PBEsol run on hexagonal Zn2SeS (P63mc, #186) finished: lattice constant a = 3.884 Å, lattice constant c = 12.73 Å, density = 4.826 g/cm³, mean distance to the nearest neighbour = 2.352 Å
PBE run on TaCrP (Pnma) finished: lattice constant a = 6.246 Å, lattice constant b = 3.533 Å, lattice constant c = 7.357 Å [lab value: a = 6.234, b = 3.503, c = 7.377 Å (powder X-ray diffraction, on the paper's own axes)]
PBEsol run on perovskite TiFeO3 (Pnma), +2% biaxial strain in the (100) plane (remark: not the ground state) finished: volume = 10 Å³/atom [lab value: unstrained TiFeO3 (R-3): volume 10.53 Å³/atom (diffraction)]
LDA run on trigonal Bi2NbTe3 (P-3m1, #164) (remark: doubtful) finished: density of states within about 0.2 eV of the Fermi level = 1.026 states/eV per atom
EAM (force field) run on monoclinic WMo2 (C2/m, #12), +2% biaxial strain in the (001) plane finished: energy relative to the unstrained cell = 18.37 meV/atom, mean in-plane stress, positive in tension = 8.993 GPa
PBEsol run on monoclinic Co2Ni3Cu2 (Cm, #8), +0.8% uniaxial strain along [001] finished: magnetic moment = 0.7 μB/atom
PBEsol run on cubic Ba7CaSn8O24 (Pm-3m, #221) (remark: doubtful: it includes the strain energy of another functional's geometry) finished: formation energy = -2.3 eV/atom
PBE run on monoclinic MgZn5O6 (Cm, #8), -1.2% biaxial strain in the (001) plane finished: calculated smallest direct gap = 1.047 eV
PBE run on Fe2Pt3PdNi2 (Pmm2) finished: magnetic moment = 1.2 μB/atom
PBE+D3(BJ) run on rhombohedral Si3Ge3N8 (R3, #146), +4.5% uniaxial strain along [0001], other dimensions held (remark: doubtful) finished: hole mass (harmonic mean over directions) = 1.377 m_e
PBEsol run on orthorhombic In2Ga2P3Sb (Amm2, #38), Amm2 order finished: volume = 25 Å³/atom
PBE+D3(BJ) run on Sb2Se3 (Pnma) finished: formation energy = -0.3 eV/atom [lab value: formation enthalpy -127.7 kJ/mol (298 K)]